DFT results

Compound & Space group & System & Method & Remark & Result & measured \\
\hline
CdHgS$_{2}$ & C2, #5 & +2.4% (010) biaxial strain & r²SCAN & - & strain normal to the (010) plane -1.743 % & - \\
MgAg$_{2}$SiSe$_{4}$ & I$\bar{4}$, #82 & - & HSE06 & - & elastic Debye temperature 207.8 K & - \\
Sn$_{6}$Se$_{5}$Te & C2/m, #12 & in the Pb$_{6}$Se$_{5}$Te lattice & PBEsol & - & computed band gap 0.00 eV & - \\
NaBeAs & P$\bar{6}$m2, #187 & - & PBEsol & - & mean electron effective mass 0.38 electron masses & - \\
Au2Cd3 & P-3m1 & - & PET-OMat-S (machine-learned potential) & without LO-TO splitting & highest zone-center phonon frequency 141 cm⁻¹ & - \\
Nb$_{2}$Ti$_{2}$GeSi & P4mm, #99 & - & MACE-MPA-0 (machine-learned potential) & - & lowest optical phonon at the zone centre (negative if imaginary) 97.46 cm⁻¹ & - \\
L12 TiCo$_{3}$ & Pm$\bar{3}$m, #221 & -1.2% (110) biaxial strain & MEAM (force field) & - & volume 11.5 Å³ per atom & unstrained TiCo3 (Pm-3m): volume = 11.80 Å³/atom (diffraction) \\
trigonal BaSi2 & P-3m1 & - & HSE06 & - & lowest optical phonon at the zone centre (negative if imaginary) 139.9 cm⁻¹ & - \\
CsLiCdO2 & C2/m & - & HSE06 & - & lowest optical phonon at the zone centre (negative if imaginary) 24.98 cm⁻¹ & - \\
Cu2CdSnSeTe3 & Cm & -1.5% uniaxial strain along [010] & MACE-MPA-0 (machine-learned potential) & - & lowest optical phonon at the zone centre (negative if imaginary) 43.69 cm⁻¹ & - \\
MgScTiCSn & Pmmm, #47 & +0.75% uniaxial strain parallel to [010] & HSE06 & - & lowest optical phonon at the zone centre (negative if imaginary) 124.8 cm⁻¹ & - \\
body-centered cubic Na & - & -2.25% (111) biaxial strain & vdW-DF3-opt1 & - & resistivity times mean free path, ρλ (in the basal plane) 13.50 10⁻¹⁶ Ω m²; resistivity times mean free path, ρλ (along c) 13.53 10⁻¹⁶ Ω m²; mean in-plane stress, positive in tension -0.399 GPa & - \\